formula & space group & case & experiment & theory & remark & result \\
\hline
rhombohedral CoCu$_5$S$_8$ & R$\bar{3}$m, No. 166 & - & - & GGA-PBEsol & - & theoretical bandgap energy 0.0 eV \\
monoclinic ordered Sn$_{0.25}$Ge$_{0.5}$Si$_{1.25}$C & Pm, No. 6 & - & - & r²SCAN & - & formation energy 0.6 eV/atom \\
tetragonal tin(II) oxide & - & neutral interstitial H atom, under -0.75% of biaxial strain in the (001) plane, 32-atom cell, O-rich & - & SevenNet-l3i5 (machine-learned potential) & doubtful: it includes the strain energy of another functional's geometry & formation energy 1.0 eV \\
Ru2CuAl6 & C2/m & - & - & r²SCAN & - & cell length a 8.951 Å; unit cell dimension b 3.131 Å; unit cell dimension c 9.450 Å; density 5.723 g/cm3; average nearest-neighbor distance 2.574 Å; β (conventional cell) 110.5 deg \\
triclinic Al$_3$Ga$_2$InN$_6$ & P1, No. 1 & substitutional Fe impurity at the Al site (site 2 of 3), 1 in 9 & - & GGA-PBE & - & energy of substitution 3.7 eV \\
monoclinic Co$_4$Fe$_2$Ni & C2/m, No. 12 & - & - & GGA-PBEsol & - & cell length a 10.65 Å; unit cell dimension b 2.483 Å; unit cell dimension c 6.045 Å; density 9.034 g/cm3; average nearest-neighbor distance 2.442 Å; β (conventional cell) 110.9 deg \\
HfMoN2 & P-6m2 & - & - & GGA-PBE & - & density of states N(E) averaged over approximately E$_F$ ± 0.2 eV 0.636 states/eV per atom; ⟨v$_F$⟩ 2.794 10⁵ m/s \\
triclinic ordered Al$_{0.5}$In$_{1.5}$PO$_5$ & P1, No. 1 & - & - & r²SCAN & doubtful: the cell and its end members may not have kept one structure & mixing enthalpy with respect to P$\bar{1}$ In$_2$PO$_5$ and P$\bar{1}$ Al$_2$PO$_5$ 25.17 meV per atom \\
AuInTe2 & R3m & Si substituting for In, 14.3% Si & - & GGA-PBEsol & - & cell length a 4.541 Å; unit cell dimension c 21.66 Å; average bond length at the dopant site (4 nearest neighbors) 2.762 Å; ΔV$_{atom}$/V$_{atom}$ -1.119 % \\
alpha-quartz germanium(IV) oxide & P3$_2$21, No. 154 & neutral Ge vacancy, 27-atom cell & - & GGA-PBE & - & M$_{tot}$ per cell 4 μB; largest local magnetic moment (spin contribution) 0.829 μB \\
γ-molybdenum monocarbide & - & (11$\bar{2}$0)-oriented surface, 8.8 Å film & - & GGA-PBE & - & density of states N(E) averaged over approximately E$_F$ ± 0.2 eV 0.473 states/eV per atom \\
monoclinic C$_5$Ta$_2$Zr$_3$ & C2/m, No. 12 & neutral C vacancy (site 2 of 3), 30-atom cell & - & GGA-PBE & - & density of states N(E) averaged over approximately E$_F$ ± 0.4 eV 0.261 states/eV per atom \\
orthorhombic ordered NiSi$_{0.5}$Ge$_{0.5}$ & Pmc2$_1$, No. 26 & (010)-oriented surface, 16.9 Å film & - & GGA-PBE & doubtful: it includes the strain energy of another functional's geometry & γ$_{surf}$ 2.1 J m-2 \\
PSnSr & - & (100) thin film, about 9 Å thick (on the ordered crystal's own axes), with Cd for the outermost Sn & - & r²SCAN+rVV10 & - & electron work function 3.8 eV \\
beta-elemental tin & - & - & - & LAK & - & density of states N(E) averaged over approximately E$_F$ ± 0.4 eV 0.445 states/eV per atom \\
NiAs-type CrTe & P63/mmc & (10-10) surface, 3.5 Å film & - & GGA-PBE & - & net magnetic moment μ 2.0 μB per atom \\
rhombohedral Hf$_2$N$_5$NbZr$_2$ & R3m, No. 160 & - & - & GGA-PBE & - & density of states N(E) averaged over approximately E$_F$ ± 0.4 eV 0.341 states/eV per atom \\
Sc4YN5 & C2/m & (100) surface, 18.8 Å film & - & PET-OMat-S (machine-learned potential) & - & γ$_{surf}$ 2.7 J m-2 \\
tetragonal Pb$_2$Rh & I4/mcm, No. 140 & (101)-oriented surface, 11.2 Å film & - & r²SCAN & - & electron work function 4.0 eV \\
monoclinic Co$_3$Ni$_2$Si$_{10}$ & C2/m, No. 12 & (100)-oriented surface, 10.9 Å film & - & r²SCAN+rVV10 & - & density of states N(E) averaged over approximately E$_F$ ± 0.2 eV 0.350 states/eV per atom \\
tetragonal GaNaSe$_2$ & I4/mcm, No. 140 & neutral Se vacancy, 32-atom cell & - & r²SCAN & - & mean radial shift ⟨Δr⟩ of the defect's first neighbours (negative if inward) -0.249 Å; maximum change in position of a host atom 0.310 Å \\
monoclinic ordered Ge$_{0.5}$Si$_{0.5}$O$_2$ & P2$_1$, No. 4 & - & - & GGA-PBEsol & - & average volume per atom 15 Å³/atom \\
triclinic Mg$_2$N$_3$P$_5$Si$_4$Zn$_2$ & P1, No. 1 & - & - & GGA-PBE & - & average volume per atom 16 Å³/atom \\
wurtzite aluminium antimonide & - & (11$\bar{2}$0)-oriented surface, 6.6 Å film & AlSb (F-43m): ionisation energy 5.2 eV & HSE06@PBE & - & ionization energy 5.4 eV \\
spinel zinc thiochromite & - & - & volume 17.78 Å³/atom (diffraction) & PET-OMat-S (machine-learned potential) & - & average volume per atom 18 Å³/atom \\
monoclinic ordered Hg$_{0.25}$Zn$_{0.75}$Te$_{0.25}$Se$_{0.75}$ & Cm, No. 8 & - & - & PET-MAD-S 1.6 (machine-learned potential) & - & shear sound speed (polycrystalline) 1.875 km s⁻¹; elastic-constant Debye temperature T$_D$ 211.5 K \\
cubic trisodium bismuthide & - & neutral Bi vacancy, 32-atom cell & - & LDA & doubtful & M$_{tot}$ per cell 0.000 μB; largest local magnetic moment (spin contribution) 0.000 μB \\
chalcopyrite zinc germanium diphosphide & I$\bar{4}$2d, No. 122 & (110)-oriented surface, 5.8 Å film & - & r²SCAN+D3(BJ) & - & ionization energy 5.6 eV \\
AuCu3-type In$_3$Y & - & (111)-oriented surface, 5.4 Å film & - & LDA & - & electron work function 3.5 eV \\
monoclinic ordered Zr$_{0.6}$Ti$_{0.4}$N & C2/m, No. 12 & (100)-oriented surface, 3.5 Å film & - & GGA-PBEsol & doubtful: it includes the strain energy of another functional's geometry & γ$_{surf}$ 2.2 J m-2 \\
ordered PtSe$_{1.75}$Te$_{0.25}$ & - & two-dimensional (2D) nanosheet & - & GGA-PBE & doubtful & electron affinity χ 4.9 eV \\
monoclinic CoNiSi$_4$ & C2/m, No. 12 & (001)-oriented surface, 12.9 Å film & - & GGA-PBEsol & - & density of states N(E) averaged over approximately E$_F$ ± 0.2 eV 0.364 states/eV per atom \\